Calculated properties

- monoclinic CoNbO2S2 (#6), at p = 8 GPa: TPSS computed VBM–CBM gap 0.45 eV
- cubic platinum silicide (PtSi) (#216): PW91 computed VBM–CBM gap 0.00 eV; vs measured: PtSi (phase not stated): band gap = 0 eV (metallic, no gap)
- rhombohedral BrIn2N (#160): r2SCAN+D3(BJ) computed VBM–CBM gap 0.81 eV
- zirconium diselenide (ZrSe2), sheet, +2.4% uniaxial strain along the shortest lattice vector, other dimensions fixed: PBE0@PBE computed VBM–CBM gap 1.98 eV
- WSeS, sheet, +0.75% uniaxial strain along a shortest lattice vector: DFT-PBE computed VBM–CBM gap 1.62 eV
- Ge2SiC (P3m1), -1.5% biaxial strain in the (0001) plane: GFN1-xTB (tight binding) computed VBM–CBM gap 0.00 eV
- monoclinic AlCu2GaO4 (#10), at p = 10 GPa: GW (G₀W₀@PBE) computed VBM–CBM gap 2.68 eV; vs measured: CuAl0.5Ga0.5O2 (alloy, R-3m) at ambient pressure: band gap = 2.84 eV (optical absorption)
- monoclinic Pb4SSeTe2 (#6): DFT-HSE06 computed VBM–CBM gap 0.86 eV
- LaAlO3 (P3m1): DFT (LDA) computed VBM–CBM gap 2.50 eV; vs measured: LaAlO3 (R-3c): band gap = 5.6 eV (single crystal, optical measurement)
- orthorhombic Si2SrZr (#38), (001)-plane biaxial strain: -0.5%: DFT-PBE computed VBM–CBM gap 0.00 eV
- trigonal CaP2Zn2 (#164): WC computed VBM–CBM gap 0.73 eV
- tetragonal Al3Cu2Ni (#123): DFT-PBEsol computed VBM–CBM gap 0.00 eV